Computed values

Si-I, (111)-oriented surface, 12.6-Å-thick slab passivated with hydrogen by PBEsol → E_surf with the bulk solid and H2 molecules as reference states 0.147 J m-2
ordered WSe0.25Te1.75 in P3m1, V_W⁰ center (site 4 of 4), relative to the pure elements, supercell of 36 atoms by PBE (remark: doubtful: it includes the strain energy of another functional's geometry) → E_form 2.7 eV
quartz (SiO2) in P3221, (0001)-oriented surface, slab thickness = 5.5 Å by PBEsol+D3(BJ) → IP 8.3 eV [experiment: SiO2 (amorphous): ionisation energy 9.4 eV]
MoSiC2 in R3m by PBE → average volume per atom 12 Å3/atom
anatase IrO2 in I41/amd by r2SCAN+D3(BJ) → electronic density of states near the Fermi level (within about 0.2 eV) 0.568 states/eV per atom
β-PbO in Pbcm, sheet, 1 layer by PBE+D3(BJ) → me* 0.39 m_e
Ti2CO in R-3m, (10-10)-oriented surface, slab thickness = 4.3 Å by PBE → electronic density of states near the Fermi level (within about 0.2 eV) 0.680 states/eV per atom
rutile TiO2 in P42/mnm, (001) surface, 8.8 Å film by Buckingham (force field) → surface energy γ 2.4 J m-2 [experiment: TiO2 (rutile, P42/mnm): mean surface energy 2.2 J/m² (anhydrous surface)]
Ti2CSn MAX phase in P63/mmc, Sb_Sn center, +1.6% biaxial strain in the (0001) plane (indexed on the ordered cell), 1 in 8 by optB86b-vdW (remark: doubtful: it includes the strain energy of another functional's geometry) → ΔE_sub 0.1 eV
Au4N3Br3 in C2 by PBE+D3(BJ) (remark: doubtful: it includes the strain energy of another functional's geometry) → ΔHf 0.8 eV/atom
CdZnSeTe in P3m1 by PBEsol → cell parameter a 4.263 angstrom, unit-cell edge length c 7.133 angstrom, density 5.685 g/cc, mean NN distance 2.587 angstrom, average bond length from Cd to its 4 closest atoms 2.714 angstrom
ordered Mg0.375Zn0.625O in Amm2, V_Zn⁰ center (site 3 of 3), 32-atom supercell by LDA → total spin moment per cell 1.962 μB, largest atomic spin magnetic moment 0.283 μB
In4GaSb5 in Imm2 by MACE-MPA-0 (machine-learned potential) → ΔHf -0.1 eV/atom
ordered Ga0.4Al0.6As in Cm, As_Ga⁰ center (site 2 of 2), relative to the pure elements, supercell of 30 atoms by LDA (remark: doubtful: it includes the strain energy of another functional's geometry) → E_form 2.0 eV
SnSe2 in I-42d, As_Se center, 1 in every 20 substituted by PBE → cell parameter a 6.202 angstrom, unit-cell edge length c 10.61 angstrom, mean distance between the dopant and its 2 nearest neighbours 2.664 angstrom, change in average atomic volume -1.736 %
PbSiGe2 in R3m, (11-20)-oriented surface, slab thickness = 6.3 Å by RPBE (remark: doubtful: it includes the strain energy of another functional's geometry) → surface energy γ 0.4 J m-2
hcp Co by PBEsol → electronic density of states near the Fermi level (within about 0.2 eV) 0.846 states/eV per atom, spin polarization near the Fermi level -61.35 %, largest atomic spin magnetic moment 1.646 μB [experiment: ordered moment 1.71 μB (powder, for Co)]
Hf3ZrSe7Te, free-standing 2D crystal by PBE (remark: doubtful) → electronic density of states near the Fermi level (within about 0.4 eV) 0.124 states/eV per atom
KIn3 in Fm-3m by PBE (remark: doubtful) → electronic density of states near the Fermi level (within about 0.2 eV) 0.202 states/eV per atom, mean Fermi velocity ⟨vF⟩ 7.209 10⁵ m/s
12R-PbI2, free-standing 2D crystal, number of layers: 3 by PBE+D3(BJ) → IP 6.1 eV
delafossite AgInO2 in R-3m, V_In⁰ center, 28-atom supercell by PBE → average displacement of first-nearest-neighbor atoms away from the defect site 0.274 angstrom, max. displacement of host atoms 0.275 angstrom
TaSiC2 in R3m, (11-20)-oriented surface, slab thickness = 8.0 Å by PBEsol → mean NN distance 1.905 angstrom, geometric slab thickness excluding atomic radii 6.543 angstrom, shortest interatomic distance 1.812 angstrom
ordered Sc0.8In0.2N in C2/m by PBEsol → cell parameter a 10.54 angstrom, lattice parameter b 3.194 angstrom, unit-cell edge length c 7.790 angstrom, density 5.299 g/cc, mean NN distance 2.208 angstrom, β angle of the conventional unit cell 119.3 degrees
CoAl3 in R-3m, (11-20) surface, 4.2 Å film by LDA → magnetic moment per atom 0.3 μ_B/atom
ordered Mg2Si0.5Ge0.5 in R-3m, (11-20)-oriented surface, slab thickness = 11.2 Å by HSE06 → computed VBM–CBM gap 0.6 eV
Ti2AlSi3 in Amm2, (010)-oriented surface, slab thickness = 7.2 Å by PBE (remark: doubtful: it includes the strain energy of another functional's geometry) → surface energy γ 2.1 J m-2
ferroelectric orthorhombic HfO2, Nb_Hf center, 1 in every 8 substituted by HSEsol → computed largest energy gap near the Fermi level 3.222 eV, computed E_gap (HOMO-LUMO) 1.703 eV, total spin moment per cell 1 μB, largest atomic spin magnetic moment 0.473 μB [experiment: undoped HfO2 (phase not stated): band gap 5.65 eV (indirect)]
ordered Ge0.125Si0.875 in Pmm2, Sb_Ge center, 1 in every 4 substituted by PBEsol → ΔE_sub 0.9 eV
Sr2PdO3 in Immm by PBE0@PBE → computed largest energy gap near the Fermi level 2.666 eV, computed E_gap (HOMO-LUMO) 2.666 eV
CrTiHfN3 in Imm2 by MACE-MPA-0 (machine-learned potential) → min. optical phonon freq. at Γ (imag. as negative) 121.8 1/cm
ordered MgS0.5Se0.5 in R3m, (11-20)-oriented surface, slab thickness = 10.3 Å by PBE → electron affinity (EA) 3.3 eV
theta-Al2Cu, (101)-oriented surface, slab thickness = 3.8 Å by PBEsol → workfunction 4.3 eV